First-principles data

SnGeSi [C2/m], -1.6% biaxial strain in the (100) plane by BEEF-vdW → density of states N(E) averaged over approximately EF ± 0.2 eV 0.033 states/eV per atom, total energy per atom referenced to zero strain 5.503 meV atom⁻¹, average in-plane stress (σxx + σyy)/2 (tensile > 0) -2.062 GPa
Zr2CoNi [P21/m], +1% biaxial strain in the (001) plane by r2SCAN → longest Co–neighbour distance in the first coordination sphere 2.807 Å, lattice strain Δd/d0 of the (001) planes -1.407 %
PdCoO2 delafossite, +1.6% (10-10) biaxial strain, out-of-plane dimension fixed by HSEsol+SOC → calculated electronic band gap 0.00 eV; vs measured: unstrained PdCoO2 (R-3m): band gap 0 eV (a metal, no gap)
LaRu2SiGeN [I4mm, No. 107] by HISS+SOC → density of states N(E) averaged over approximately EF ± 0.4 eV 0.196 states/eV per atom
Al3PAsSb [C2221, No. 20], at p = 1.5 GPa by r2SCAN (remark: without LO-TO splitting) → highest Γ-point phonon frequency 431 cm^-1
RuGa2Al6 [P-62m] by rev-vdW-DF2 → density of states N(E) averaged over approximately EF ± 0.2 eV 0.269 states/eV per atom
Mg2V2O7 [P-1, No. 2], +1.6% uniaxial deformation along [100], cell otherwise fixed by HISS → calculated Eg^dir 5.029 eV
FrOsF6 [R-3m, No. 166] by HSE06 → density 5.282 g cm⁻³, average nearest-neighbour interatomic distance 2.053 Å, lattice parameter along the a axis 8.266 Å, unit-cell parameter c 8.403 Å, average Os-site bond length (6 nearest neighbors) 1.880 Å
Rh3Ga2Al [P4/mmm, No. 123] by HSE06 → elastic stiffness constant C33 331.4 GPa, elastic stiffness constant C44 93.53 GPa, ν_VRH 0.313, longitudinal acoustic velocity (polycrystalline average) 5.857 km/s, transverse acoustic velocity vT in polycrystalline form 3.054 km/s, elastic-constant Debye temperature TD 428.9 K
Ga4P2AsSb [Pmm2, No. 25] by LDA → E_form -0.29 eV per atom
Heusler FeCo2Ga, uniaxially strained by +1.5% along [111] by HSE06 → density of states N(E) averaged over approximately EF ± 0.2 eV 0.622 states/eV per atom, degree of spin polarisation around EF -62.10 %, largest on-site spin moment 3.266 μ_B, total energy per atom referenced to zero strain 2.145 meV atom⁻¹, σ_uniaxial (tensile > 0) 3.646 GPa
rock-salt PbSe [Fm-3m], -2.4% uniaxial strain along [111] by HSE06 → lattice parameter along the a axis 6.157 Å, density 8.151 g cm⁻³, average nearest-neighbour interatomic distance 3.078 Å, shortest bond length from Pb to its first coordination sphere 3.078 Å, longest Pb–neighbour distance in the first coordination sphere 3.078 Å, average strain perpendicular to the loading direction 0.822 %; vs measured: unstrained PbSe (rock salt, Fm-3m): density 8.3 g/cm³ (300 K); unstrained PbSe (rock-salt, Fm-3m): a = 6.12 Å (300 K)